Simulation summary

Compound	Symmetry	Case	Functional	Remark	Result	measured
L12 Ir3Ta	-	-	PBEsol	without LO-TO splitting	ω_max(Γ) 179 cm⁻¹	-
cubic Ru3Ti	Pm-3m, no. 221	-	PET-OMAD-S (machine-learned potential)	-	compression modulus 258 GPa	-
orthorhombic Au2Ag2La	Immm, no. 71	-	r2SCAN	-	calculated band gap E_g 0.0 eV	-
trigonal GaInSc2O6	P-3m1, no. 164	uniaxially strained by -3% along [0001]	PBEsol	-	lowest optical phonon frequency at Γ (imaginary shown as negative) 71.28 cm⁻¹	-
orthorhombic Sn2CdBeSb2As2	Fmm2, no. 42	-	MGGAC	-	electronic density of states near the Fermi level (within about 0.4 eV) 0.042 states/eV per atom	-
rhombohedral WNb2B6	R-3m, no. 166	-	PET-OMat-S (machine-learned potential)	-	c44 181.9 GPa; VRH Poisson's ratio 0.229; longitudinal wave velocity of the polycrystalline aggregate 7.736 km s⁻¹; transverse elastic wave velocity in the polycrystal 4.589 km s⁻¹; Debye temperature from elastic wave velocities 722.7 K	-
VMoSe4	P-6m2	-	r2SCAN	doubtful: it includes the strain energy of another functional's geometry	E_form -0.8 eV per atom	-
Zr2W2C3	R-3m	-	vdW-DF-cx	doubtful: it includes the strain energy of another functional's geometry	E_form -0.6 eV per atom	-
orthorhombic VCuAuAgTe4	P222, no. 16	-	WC	doubtful: it includes the strain energy of another functional's geometry	ΔH_mix relative to Ag2CuVTe4 (P-42m) and Au2CuVTe4 (P-42m) -5.095 meV/atom	-
tetragonal RhMoZrHf	P4mm, no. 99	-	PET-OMat-S (machine-learned potential)	-	average volume per atom 18 A^3/atom	-
monoclinic ScYGe2O7	C2, no. 5	-	PBEsol	-	calculated min. direct gap 4.048 eV	-
tetragonal ordered In0.5Al0.5Zn	P4/mmm, no. 123	-	r2SCAN	-	electronic density of states near the Fermi level (within about 0.2 eV) 0.320 states/eV per atom; c11 80.95 GPa; c12 83.83 GPa; c13 44.33 GPa; c33 115.3 GPa; c44 -8.11 GPa	-
monoclinic PbS	P21/m, no. 11	external pressure of 6 GPa	r2SCAN	without LO-TO splitting	ω_max(Γ) 282 cm⁻¹	PbS (Fm-3m) at ambient pressure: highest zone-centre phonon = 65.04 cm⁻¹ (300 K, zone-centre TO phonon)
trigonal V4CP2N	P-3m1, no. 164	-	r2SCAN	-	average volume per atom 11 A^3/atom	-
Al2Tl2SSe3	P3m1	-1% biaxial strain in the (0001) plane	GW (G0W0@HSE06)	-	calculated min. direct gap 1.901 eV	-
Ge3C	R3m	-0.75% uniaxial strain along [11-20]	PBEsol	doubtful: the average over energy may be far from the value at the Fermi level itself, and can even change the other way	electronic density of states near the Fermi level (within about 0.2 eV) 0.171 states/eV per atom	-
Sc2ZnO4	R3m	at 12 GPa	r2SCAN	doubtful	κ_L perpendicular to c at 300 K 7.813 W m-1 K-1	-
trigonal CTi2	P-3m1, no. 164	-	HSE06	-	average volume per atom 13 A^3/atom	-
monoclinic InTl2KF4	Pm, no. 6	-	PBEsol	-	average high-frequency dielectric constant 4.362; long-wavelength refractive index n_∞ averaged over polarisation directions 2.089	-
tetragonal AuY4La	P4/mmm, no. 123	-	r2SCAN	-	product of resistivity and electron mean free path along the c direction 14.47 10⁻¹⁶ Ω m²	-
rhombohedral AlLuO3	R32, no. 155	-	HSE06+BSE	doubtful	electron–hole binding energy of the lowest direct excitonic state 0.627 eV; lowest bright exciton energy 5.525 eV; index of refraction at 589 nm (excitons included) 2.004	AlLuO3 (Pnma): refractive index = 1.94 (298 K, Ce-activated)
rhombohedral Hg6MgSe6Te	R3m, no. 160	-	PBEsol	-	shear modulus (VRH average) 13.82 GPa; VRH-averaged elastic modulus E 37.88 GPa; c11 72.67 GPa; c12 39.49 GPa; c13 34.54 GPa; c33 76.96 GPa	-
rock-salt VC	-	strained +2.25% in shear between [110] and [001]	HSE06	-	electronic density of states near the Fermi level (within about 0.2 eV) 0.410 states/eV per atom; ⟨v_F⟩ 6.340 10⁵ m/s; strain energy per atom 2.452 meV/atom; σ_shear 4.322 GPa	-
rhombohedral GaIn4P3Sb2	R3m, no. 160	-	r2SCANh+SOC	-	calculated band gap E_g 0.3 eV	-